Computed values

1. trigonal ordered WS1.5Se0.5 (P3m1), P substitutional on S (P_S) (site 1 of 3), doped with 16.7% phosphorus: r2SCAN meta-GGA (remark: doubtful: the moment doesn't fit the electron count, so bands are partly filled on this k-mesh) net spin magnetization integrated over the cell 0.610 μB, maximum local spin moment 0.275 μB
2. orthorhombic ordered W0.5Mo0.5O3 (Amm2), two-dimensional crystal, 1-layer slab: LAK computed energy band gap 0.5 eV
3. InAlP2 (R3m), (11-20) surface, 9.9 Å film: DFT-LDA γ_surf 0.9 J/m²
4. monoclinic ZnCdMgO3 (P2_1/m), Ga substitutional on Cd (Ga_Cd), 1 of 4 replaced: DFT (PBEsol) substitution energy -0.1 eV
5. LiI, (110)-oriented slab, approximately 10 Å thick, with Ag on the outermost Li sites: DFT-LDA E_vac − E_CBM 4.5 eV
6. α-cristobalite GeO2 (P41212), Ga substituting for Ge, 25% Ga: DFT (PBEsol) cell length a 5.019 angstrom, lattice parameter c 7.153 angstrom, mean distance between the dopant and its 4 nearest neighbours 1.838 angstrom
7. PtTaHfSe6, As substitutional on Se (As_Se) (next to 1 Hf and 2 Ta) in a sheet, 1 of 18 replaced: DFT (PBE) (remark: doubtful) D(E) averaged from about 0.4 eV below to about 0.4 eV above EF 0.306 states/eV per atom
8. cubic NbTi3C4 (Pm-3m): MACE-MPA-0 (machine-learned potential) G_Hill 202.2 GPa, VRH Young's modulus 490.2 GPa, formation energy referenced to the Fm-3m phases of TiC and NbC -21.20 meV per atom, Hill-averaged Poisson ratio 0.212, longitudinal sound speed in the polycrystalline material 9.918 km s⁻¹, transverse sound velocity vt of the polycrystalline aggregate 5.994 km s⁻¹; vs observed: Ti0.75Nb0.25C (alloy, Fm-3m): Young's modulus = 497 GPa (nanoindentation)
9. α-LiFeO2-type InLiO2: rVV10 (remark: doubtful: it includes the strain energy of another functional's geometry) ΔEf -1.9 eV atom⁻¹
10. tetragonal Ni2RuSi3 (P-4m2): r2SCAN meta-GGA mean atomic volume 13 Å³/atom
11. tetragonal ordered Mg0.5Hg0.5Se (P-4m2), S substitutional on Se (S_Se), 1 of 16 replaced: DFT (PBE) cell length a 4.347 angstrom, lattice parameter c 6.034 angstrom, mean distance between the dopant and its 4 nearest neighbours 2.554 angstrom, relative variation of the volume per atom -0.901 %
12. TaW (Cmmm), (100) surface, 6.4 Å film: r2SCAN meta-GGA mean NN distance 2.645 angstrom, height difference between the highest and lowest nuclei in the film 4.664 angstrom, minimum interatomic distance 2.635 angstrom